DFT results

Calculations on manganese phosphorus trisulfide in C2/m, #12 (+1.6% biaxial strain in the (001) plane) with rev-vdW-DF2 yield an a-axis lattice constant of 6.089 Å, a b of 10.56 Å, a lattice parameter c of 6.661 Å, a theoretical density of 2.959 g/cm3, an average nearest-neighbor distance ⟨d_NN⟩ of 2.160 Å and a distance from phosphorus to the closest atom in its first coordination shell of 2.052 Å. Experiment gives MnPS3 (monoclinic layered, C2/m) a = 6.077, b = 10.55, c = 6.805 Å (powder XRD, on the paper's own axes).